As measured, CaTaNO2 (orthorhombic perovskite, Pnma) has a band gap of 2.4 eV (powder, diffuse reflectance).
Q: What does DD-r2SCANH give for CaTaNO₂ (I4/mcm)?
A: The calculated maximum bandgap in the neighbourhood of the Fermi energy is 2.494 eV and the calculated energy of the lowest unoccupied state relative to the highest occupied state is 2.494 eV.

Experiment gives undoped In2Ge2O7 (C2/m) a band gap of 4.43 eV.
Task: estimate the HSE06 result for Re substituting for Ge in In2Ge2O7 (Fd-3m) (1 in 8) (remark: doubtful).
Answer: calculated maximum bandgap in the neighbourhood of the Fermi energy 1.194 eV

Q: What does HSEsol give for an As dopant on a Fe site (AsFe) in rhombohedral BiFeO₃ (R3c) (1/8 substitution)?
A: The calculated maximum bandgap in the neighbourhood of the Fermi energy is 1.908 eV, the calculated energy of the lowest unoccupied state relative to the highest occupied state is 1.908 eV, the net μ_spin per cell is 5 Bohr magnetons and the highest spin magnetic moment among all atomic sites is 4.060 Bohr magnetons.

Experiment gives KTaO3 (Pm-3m) a band gap of 3.5 eV (powder, diffuse reflectance).
Task: estimate the r2SCANh result for KTaO₃ (C2/c).
Answer: calculated maximum bandgap in the neighbourhood of the Fermi energy 4.735 eV and calculated energy of the lowest unoccupied state relative to the highest occupied state 4.735 eV

Q: What does HSE06 give for a Br dopant on an I site (BrI) in Cs₂ThI₆ (P3̄m1) (1/18 substitution)?
A: The calculated maximum bandgap in the neighbourhood of the Fermi energy is 4.111 eV and the calculated energy of the lowest unoccupied state relative to the highest occupied state is 4.111 eV.

Task: estimate the HISS result for 2H-CuAlO₂ (P6₃/mmc).
Answer: calculated maximum bandgap in the neighbourhood of the Fermi energy 4.431 eV and calculated energy of the lowest unoccupied state relative to the highest occupied state 4.431 eV

Task: estimate the HSE06 result for a neutral O-site vacancy (VO) (next to 2 Si) in HfGeSi₂O₈ (Immm) (36-site supercell).
Answer: calculated maximum bandgap in the neighbourhood of the Fermi energy 1.993 eV and calculated energy of the lowest unoccupied state relative to the highest occupied state 1.993 eV

Q: What does rev-vdW-DF2 give for a neutral C-site vacancy (VC) in C₂BiO₃ (C2/m) (36-site supercell)?
A: The calculated maximum bandgap in the neighbourhood of the Fermi energy is 1.676 eV and the calculated energy of the lowest unoccupied state relative to the highest occupied state is 1.676 eV.